Computed values

According to GFN1-xTB (tight binding), WZ gallium arsenide (+2.4% uniaxial strain along [11-20]) has a volume of 24.4 Å³/atom. As measured, unstrained GaAs (F-43m) has a volume of 22.59 Å³/atom (diffraction).
According to DFT (PBE), YbMg2SbBi [P3m1] (-0.75% uniaxial strain along [0001]) has a volume of 29.2 Å³/atom.
According to DFT (PBEsol), MgZnO2 [R-3m] (+0.8% biaxial strain in the (0001) plane) has a volume of 9.6 Å³/atom.
According to PET-OMat-S (machine-learned potential), Fe2AsSb [#38] has a volume of 15.8 Å³/atom.
At the RPBE level, body-centered cubic lithium metal shows a volume of 21.0 Å³/atom. Experiment gives Li (Im-3m) a volume of 21.05 Å³/atom (20 K, diffraction).
At the CHGNet 0.3.0 (machine-learned potential) level, Zr4Nd3LaO14 [#166] shows a volume of 14.4 Å³/atom.
At the DFT (r2SCAN) level, ZnK4AsP [#160] shows a volume of 35.3 Å³/atom.
According to DFT (PBEsol), Ga2NAs [P3m1] (at 5 GPa) has a volume of 15.9 Å³/atom.
At the DFT (PBE) level, Pb4SSeTe2 [#25] (-1.6% biaxial strain in the (001) plane) shows a volume of 31.4 Å³/atom.
At the SevenNet-l3i5 (machine-learned potential) level, Mn3NiN [Pm-3m] (+0.75% uniaxial strain along [001]) shows a volume of 11.3 Å³/atom. In experiments on unstrained Mn3NiN (Pm-3m), the volume is 11.74 Å³/atom (diffraction).
According to GFN1-xTB (tight binding), AlGa7As8 [#156] has a volume of 23.7 Å³/atom.
According to optB88-vdW, ZrSSe [#156] has a volume of 24.4 Å³/atom.
According to EAM (force field), L12 Ag3Au [#221] has a volume of 16.8 Å³/atom.
At the SevenNet-l3i5+D3(BJ) (machine-learned potential) level, C-type scandia shows a volume of 12.0 Å³/atom. As measured, Sc2O3 (Ia-3) has a volume of 11.92 Å³/atom (diffraction).
According to SevenNet-l3i5 (machine-learned potential), RbCsFCl [#99] (+1% uniaxial strain along [110]) has a volume of 35.8 Å³/atom.
At the PBE+U level, HfFe5Nd3O14 [#150] shows a volume of 13.5 Å³/atom.
At the DFT (r2SCAN) level, HfSi4CGe4 [#160] shows a volume of 19.3 Å³/atom.
At the MACE-MPA-0+D3(BJ) (machine-learned potential) level, Al3GaIn2N6 [#8] shows a volume of 12.1 Å³/atom.
At the SevenNet-0 (machine-learned potential) level, Mn3Ni3AsP2 [P-6] (+2.4% biaxial strain in the (0001) plane) shows a volume of 12.2 Å³/atom.
According to DFT (r2SCAN), silver telluride (Ag2Te) [#64] has a volume of 23.9 Å³/atom. In the lab, Ag2Te (P21/c) shows a volume of 22.56 Å³/atom (297 K, diffraction).
At the DFT (PBEsol) level, HfNb5C3Ge3 [P3m1] shows a volume of 16.9 Å³/atom.
According to DFT (r2SCAN), Sr2CaMoO6 [Fm-3m] has a volume of 14.1 Å³/atom. In the lab, Sr2CaMoO6 (P21/c) shows a volume of 13.79 Å³/atom (diffraction).
According to SCAN, L12 FePt3 (remark: not the ground state) has a volume of 14.2 Å³/atom. Experiment gives FePt3 (Pm-3m) a volume of 14.42 Å³/atom (diffraction).
According to PET-OMAD-S (machine-learned potential), RuTiSr2O6 [#123] (+1.5% biaxial strain in the (001) plane) has a volume of 12.0 Å³/atom.
According to DFT (PBEsol), CdSbSnCl [#59] has a volume of 26.1 Å³/atom.
According to DFT-LDA, ReSSe [#187] has a volume of 17.4 Å³/atom.
According to PET-OMAD-S (machine-learned potential), Al2GaInN4 [#1] has a volume of 11.8 Å³/atom.
According to DFT (PBEsol), neighborite (sodium magnesium fluoride) has a volume of 11.2 Å³/atom. In experiments on it, the volume is 11.15 Å³/atom (4 K, diffraction).
According to DFT (PBE), AlIn3P2Sb2 [#160] (+1% uniaxial strain along [11-20]) has a volume of 30.1 Å³/atom.
According to GFN1-xTB (tight binding), SnPb3Se4 [#123] has a volume of 25.0 Å³/atom.
At the SevenNet-l3i5 (machine-learned potential) level, Ga2ZnSe2Te2 [#5] shows a volume of 28.7 Å³/atom.
According to LDA+U, lithium oxide (Li2O) [#224] has a volume of 11.3 Å³/atom. As measured, Li2O (Fm-3m) has a volume of 8.26 Å³/atom (diffraction).